Simulation summary

alpha-tellurium dioxide by HSE06 → calculated smallest direct gap 4.209 eV, median energy of the optical transitions 7.907 eV [measured: smallest direct gap = 3.79 eV (alpha-TeO2 (paratellurite), powder, diffuse reflectance spectroscopy)]